[DFT-r2SCAN] B1 MgTe, (001) biaxial strain, ε = +0.5%: mean atomic volume = 26 Å3/atom [lab value: unstrained MgTe (P63mc): volume = 32.42 Å³/atom (diffraction)]
[PET-MAD-S 1.6 (machine-learned potential)] InGaAl4N6 (Cm), -1% biaxial strain in the (010) plane: mean atomic volume = 11 Å3/atom
[AM05] HfTiO4 (Pmc21): conduction-band effective mass = 1.41 mₑ
[rev-vdW-DF2] SnPtSSe₃ (Pm): calculated minimum direct band gap = 0.789 eV
[DFT-PBEsol] NaZnHF₂ (Pmmm): mean atomic volume = 11 Å3/atom
[DFT-r2SCAN] InGaP2 (Pmn21), -0.75% biaxial strain in the (001) plane: calculated minimum direct band gap = 1.480 eV [lab value: unstrained Ga0.5In0.5P (alloy, F-43m): band gap = 1.85 eV (direct)]
[PET-OMat-S (machine-learned potential)] NaLiBa2P2 (P-62m): bulk modulus B_0 = 34 GPa
[DFT-PBEsol] Zn₄GeSiO₈ (I4̄) (remark: doubtful): hole eff. mass (directional harmonic avg.) = 3.008 mₑ
[DFT-PBE] CrSi₂ (Fm3̄m): mass per unit volume = 3.936 g cm⁻³, nearest-neighbor distance averaged over all atoms = 2.456 Å, a-axis lattice constant = 5.673 Å, shortest Cr nearest-neighbor distance = 2.456 Å [lab value: CrSi2 (P6222): density = 4.94 g/cm³]
[HSE06@PBE] GeBi₃SbTe₇ (P3m1), (0001) biaxial strain, ε = -1.2%: calculated VBM–CBM gap = 0.9 eV
[HSE06@PBE] NaLi₂F₃ (P2/m), (010) biaxial strain, ε = +1%: calculated VBM–CBM gap = 9.7 eV
[optB88-vdW] Cr₄GaAlC₂ (P6̄m2) (remark: doubtful: it includes the strain energy of another functional's geometry): ΔH_f = -0.2 eV per atom
[MACE-MPA-0 (machine-learned potential)] Pb₂BiNbO₆ (Pmm2) (remark: without LO-TO splitting): highest Γ-point phonon frequency = 814 cm^-1
[DFT-PBE] TiS₂ (P3̄m1), (0001) biaxial strain, ε = +1% (remark: doubtful): electronic DOS in a window of about ±0.2 eV centered on the Fermi energy = 0.162 states/eV per atom
[DFT-PBEsol] Li₂Cu₂NCl (Immm) (remark: doubtful): hole eff. mass (directional harmonic avg.) = 1.550 mₑ
[PBE0@PBE] PbZnS2 (P-6m2), at 1.5 GPa: calculated VBM–CBM gap = 2.2 eV
[HSE03] ZrO₂ (I4/m): calculated VBM–CBM gap = 5.2 eV [lab value: ZrO2 (phase not stated): band gap = 5.7 eV (approximate)]
[SevenNet-l3i5 (machine-learned potential)] In₂PAs (Pm), (001) biaxial strain, ε = +0.5%: mean atomic volume = 28 Å3/atom
[DFT-PBEsol] Fe₁₄CoNi (Cmmm), (001) biaxial strain, ε = +2% (remark: doubtful): strain-induced change in total energy = 8.937 meV/atom
[rev-vdW-DF2] Sc₂Ge₂Te₅ (P3̄m1), (101̄0) biaxial strain, ε = -1.6%: calculated VBM–CBM gap = 0.5 eV
[DFT-PBE] Mn (Im-3m) (remark: not the ground state): bulk modulus B_0 = 236 GPa [lab value: Mn (I-43m): bulk modulus = 118 GPa (293 K)]
[SevenNet-0 (machine-learned potential)] InScO3 (C2/m): bulk modulus B_0 = 133 GPa
[PET-OMAD-S (machine-learned potential)] NiCu₄ (C2/m), (001) biaxial strain, ε = +1.5%: mean atomic volume = 11 Å3/atom
[PET-OMat-S (machine-learned potential)] AlSb (F4̄3m): mean atomic volume = 30 Å3/atom [lab value: volume = 28.86 Å³/atom (diffraction)]